rhombohedral ScInN2 in #166 by LDA -> lattice constant a 3.227 Å, lattice constant c 15.43 Å, density 6.724 g/cm³, mean distance to the nearest neighbour 2.246 Å, shortest distance from In to another atom 2.302 Å
rhombohedral TaNb2WC4 in #160 by PBE -> lattice constant a 3.152 Å, lattice constant c 30.84 Å, density 11.24 g/cm³, mean distance to the nearest neighbour 2.214 Å
shandite Ni3Pb2S2 by r²SCAN -> lattice constant a 5.627 Å, lattice constant c 13.61 Å, density 8.736 g/cm³, mean distance to the nearest neighbour 2.348 Å, shortest distance from S to its first shell of neighbours 2.167 Å, longest distance from S to its first shell of neighbours 2.167 Å; vs expt.: a = 5.591 Å (powder X-ray diffraction), density 8.86 g/cm³ (shandite, calculated from lattice constants, X-ray)
monoclinic Co5B3O9F in #8 by PBE+U -> lattice constant a 7.649 Å, lattice constant b 15.58 Å, lattice constant c 3.127 Å, β of the conventional cell 99.90 °